1. monoclinic HfTiO$_4$ in #13: r²SCANh calculated direct gap E$_g$^dir 4.67 eV, density ρ 7.32 g/cm^3, formation energy with respect to competing phases 19 meV per atom; vs expt.: HfTiO4 (Pbcn): density 7.21 g/cm³
2. K3Au3Bi2 in P-3m1: r²SCAN+rVV10 B$_0$ 15 GPa
3. orthorhombic NaH$_2$PO$_4$ in #43: PBE0 calculated direct gap E$_g$^dir 8.16 eV, density ρ 2.42 g/cm^3; vs expt.: NaH2PO4 (P21/c): density 2.36 g/cm³
4. Li3MgCd2P3 in I-4m2: DFT-HSE06 calculated direct gap E$_g$^dir 1.96 eV
5. rock-salt CeN: DFT-PBE shear modulus 76.3 GPa, E-modulus 194 GPa
6. monoclinic Cs$_4$AsI in #11: r²SCAN+rVV10 magnetization M 0.00 μB per atom
7. NaB3O5 in Cc, no spin: DFT-PBE average volume per atom 15.4 Å³/atom; vs expt.: NaB3O5 (P21/c): volume 11.12 Å³/atom (diffraction)
8. orthorhombic Mn$_2$GeO$_4$ in #63: r²SCAN+U density ρ 4.85 g/cm^3, formation energy with respect to competing phases 19 meV per atom; vs expt.: Mn2GeO4 (δ, Sr2PbO4 type, Pbam): density 5.69 g/cm³ (powder, X-ray density)
9. tetragonal BaVNiAs$_2$ in #129: DFT-PBE ΔH$_f$ -0.67 eV per atom
10. orthorhombic Ba$_3$SiO$_3$ in #63: DD-r²SCANH with spin-orbit coupling calculated band gap 1.78 eV
11. trigonal Mn$_3$Co$_2$Rh$_4$Ge$_3$ in #164: DFT-r2SCAN density ρ 9.61 g/cm^3, formation energy with respect to competing phases 6 meV per atom, cohesive energy 4.85 eV per atom, density of states at the Fermi energy 0.25 per eV per atom
12. monoclinic Y$_2$NCl$_3$ in #11: DFT-HSE06 calculated direct gap E$_g$^dir 4.22 eV, density ρ 3.67 g/cm^3, formation energy with respect to competing phases 13 meV per atom
13. monoclinic LiGaBr$_3$ in #11: DFT-HSE06 calculated direct gap E$_g$^dir 4.22 eV
14. orthorhombic NaYTc$_2$O$_6$ in #26: DFT-r2SCAN calculated direct gap E$_g$^dir 1.31 eV
15. monoclinic K$_2$Mo$_5$O$_{15}$ in #11: r²SCAN+rVV10 B$_0$ 68 GPa
16. KAu in Pm-3m: DFT-r2SCAN ΔH$_f$ -0.30 eV per atom
17. trigonal Nd$_2$Zn$_4$Ga$_2$As$_7$ in #164: DFT-r2SCAN average volume per atom 22.9 Å³/atom
18. monoclinic Lu$_2$HfSe$_4$S in #12: DFT-HSE06 calculated band gap 1.43 eV
19. tetragonal HfTi$_2$O$_6$ in #136: r²SCAN+rVV10 magnetization M 0.00 μB per atom
20. hexagonal LiCo$_6$Ge$_4$P$_2$ in #191: DFT-PBE ΔH$_f$ -0.38 eV per atom
21. tetragonal BaRu$_2$P$_2$ in #139: r²SCAN+rVV10 density ρ 6.79 g/cm^3, formation energy with respect to competing phases -237 meV per atom, cohesive energy 5.62 eV per atom, density of states at the Fermi energy 0.32 per eV per atom
22. triclinic Mg$_2$NbN$_3$ in #2: DFT-r2SCAN density ρ 4.85 g/cm^3, cohesive energy 5.26 eV per atom
23. KBiFeOsO6 in R3: DFT-r2SCAN calculated direct gap E$_g$^dir 1.08 eV
24. monoclinic Mn$_7$O$_{12}$ in #12: DFT-r2SCAN calculated band gap 1.02 eV
25. cubic UO$_3$ in #221: the learned potential PET-OMATPES, at its own relaxed structure and not DFT's volume V after geometry optimisation with a machine-learned force field 17.69 Å³/atom, MLIP formation energy (MLIP-relaxed structures) -3.259 eV per atom, MLIP energy above competing phases (MLIP-relaxed structures) -79 meV per atom; vs expt.: volume 18.06 Å³/atom (diffraction), formation enthalpy -1214.2 kJ/mol, or -3.1461 eV/atom (δ, 298 K)
26. rhombohedral NaVF$_3$ in #161: DFT-r2SCAN magnetization M 0.00 μB per atom
27. NaRhF6 in I-4m2, #119: DFT-r2SCAN average volume per atom 14.7 Å³/atom
28. trigonal Ni$_2$TeO$_6$ in #162: r²SCAN+rVV10 density ρ 6.56 g/cm^3, formation energy with respect to competing phases 87 meV per atom, cohesive energy 4.30 eV per atom, density of states at the Fermi energy 0.28 per eV per atom
29. BaAu2O4 in Fmmm: DFT-r2SCAN calculated direct gap E$_g$^dir 2.07 eV
30. hexagonal TaB$_2$ in #187: DFT-r2SCAN maximum magnetic moment on an individual atom 0.13 μ_B, J$_s$ 0.07 T, abs(P(E$_F$)) 56 %, min(E$_{non}$-FM) − E$_{FM}$ 14 meV per magnetic atom
31. cubic Th$_3$Se$_4$ in #220: DFT-r2SCAN magnetization M 0.00 μB per atom
32. FePO4 in I-4: r²SCAN+U calculated band gap 3.30 eV